{"formula": "tetragonal SnPt8", "sg": "#139", "case": "biaxially strained by +0.8% in the (110) plane", "xc": "PET-OMat-S (machine-learned potential)", "elastic strain energy [meV/atom]": 0.589, "avg. in-plane stress (+ = tension) [GPa]": 0.693}
{"formula": "Si5Ge2Sn3", "sg": "Imm2", "xc": "PBEsol", "theoretical band gap [eV]": 0.00}
{"formula": "cubic CrPbF6", "sg": "#225", "xc": "SCAN", "DOS within ~0.2 eV of EF [states/eV per atom]": 1.008, "spin polarisation in the vicinity of the Fermi level [%]": 100, "largest single-site spin moment (m_max) [Bohr magnetons]": 1.989}
{"formula": "monoclinic ZrSi2GeO8", "sg": "#8", "xc": "HSE06", "theoretical Eg (direct) [eV]": 6.087}
{"formula": "Au9ZnGa2", "sg": "P4/mmm", "xc": "LDA", "theoretical band gap [eV]": 0.00}
{"formula": "cubic HgV", "sg": "#221", "xc": "SCAN+rVV10", "remark": "not the ground state", "total magnetic moment per atom [μ_B/atom]": 1.29}
{"formula": "hexagonal HfSiC2", "sg": "#186", "xc": "B3LYP", "theoretical Eg (direct) [eV]": 2.238}
{"formula": "hexagonal AlFe3U2", "sg": "#194", "xc": "optB86b-vdW", "remark": "doubtful", "theoretical band gap [eV]": 0.00}
{"formula": "Fe3PO7", "sg": "R3m", "case": "on the lattice of Ni3PO7", "xc": "HSE06", "largest single-site spin moment (m_max) [Bohr magnetons]": 4.241, "measured": "Fe3PO7 (R3m): ordered moment 4.14 μB (for Fe, at 4.5 K, by neutron diffraction, on a powder)"}
{"formula": "monoclinic C7H6P2", "sg": "#4", "xc": "DSH", "theoretical Eg (direct) [eV]": 4.404}
{"formula": "monoclinic VAg2PO6", "sg": "#12", "case": "biaxially strained by +1% in the (100) plane", "xc": "r2SCAN", "elastic strain energy [meV/atom]": 1.330, "avg. in-plane stress (+ = tension) [GPa]": 2.045}
{"formula": "monoclinic C2H3AuClN", "sg": "#11", "case": "P = 2 GPa", "xc": "r2SCAN+D3(BJ)+SOC", "volume [A^3/atom]": 12.2}